* monoclinic SnSi2O6 (C2): DFT (PBE) V/N 15 Å^3/atom
* tetragonal GaSr2SbO6 (P4/mbm): MACE-MPA-0 (machine-learned potential) V/N 13 Å^3/atom
* Tl2PdCl4 (P4/mmm): DFT (PBEsol) V/N 29 Å^3/atom [measured: volume 31.39 Å³/atom (diffraction)]
* zinc-blende FeN (F-43m): r2SCAN meta-GGA (remark: doubtful) V/N 9 Å^3/atom [measured: volume 9.99 Å³/atom (diffraction)]
* BaTiO3 (C2221), +1.6% biaxial strain in the (001) plane: rigid-ion Morse (force field) (remark: doubtful) V/N 14 Å^3/atom [measured: unstrained BaTiO3 (R3m): volume 12.83 Å³/atom (diffraction)]
* CuAlCr4S8 (F-43m), at 12 GPa: DFT (PBE) V/N 16 Å^3/atom
* orthorhombic Sn6Fe6Eu (Cmcm): PBE+U V/N 18 Å^3/atom
* rhombohedral ZnGaInO4 (R3m), -1.2% uniaxial strain parallel to [0001]: PET-OMAD-S+D3(BJ) (machine-learned potential) V/N 11 Å^3/atom
* cubic TiSnPb2O6 (Fm-3m), -0.75% (001) biaxial strain: r²SCAN+SOC V/N 13 Å^3/atom
* tetragonal W4N3 (I4/mmm): PET-OMat-S (machine-learned potential) V/N 11 Å^3/atom
* cubic Cr3Si (Pm-3n), at 8 GPa: SCAN V/N 11 Å^3/atom [measured: Cr3Si (Pm-3n) at ambient pressure: volume 11.81 Å³/atom (diffraction)]
* rhombohedral PdFe3 (R-3m): DFT-LDA V/N 12 Å^3/atom [measured: PdFe3 (Pm-3m): volume 13.91 Å³/atom (diffraction)]
* WO3 (Pm-3m), -0.75% biaxial strain in the (110) plane: rVV10 V/N 14 Å^3/atom [measured: unstrained WO3 (P21/c): volume 13.22 Å³/atom (diffraction)]
* orthorhombic CrY2SbO7 (Imma): PBE+U V/N 12 Å^3/atom
* monoclinic NbTaLu2O8 (P2): r2SCAN meta-GGA V/N 12 Å^3/atom
* LuYAl2O6 (I-42m): SevenNet-0+D3(BJ) (machine-learned potential) V/N 10 Å^3/atom
* BC8 C, +1.2% (110) biaxial strain: SevenNet-l3i5+D3(BJ) (machine-learned potential) V/N 6 Å^3/atom [measured: unstrained C (Fd-3m): volume 5.67 Å³/atom (323 K, diffraction)]
* monoclinic Pt3PdGe4 (Pm): DFT (PBE) V/N 17 Å^3/atom
* tetragonal GaCuS2 (P4/mmm), +3% uniaxial strain parallel to [001]: r2SCAN meta-GGA V/N 16 Å^3/atom [measured: unstrained GaCuS2 (I-42d): volume 18.75 Å³/atom (diffraction)]
* hexagonal TaN (P-62m), +0.8% uniaxial strain parallel to [0001]: DFT (PBEsol) V/N 11 Å^3/atom [measured: unstrained TaN (P-62m): volume 11.34 Å³/atom (diffraction)]
* monoclinic ordered CdS0.6Se0.4 (Cm), -3% (001) biaxial strain: DFT (PBE) V/N 27 Å^3/atom
* NiAs-type MgTe (P63/mmc): DFT (PBEsol) V/N 26 Å^3/atom [measured: MgTe (P63mc): volume 32.42 Å³/atom (diffraction)]
* rhombohedral SnCdTe3 (R3m), +1.5% uniaxial strain parallel to [1-100]: PET-OMat-S (machine-learned potential) V/N 31 Å^3/atom
* orthorhombic Zr2PbBaO6 (Amm2): DFT (PBE) V/N 15 Å^3/atom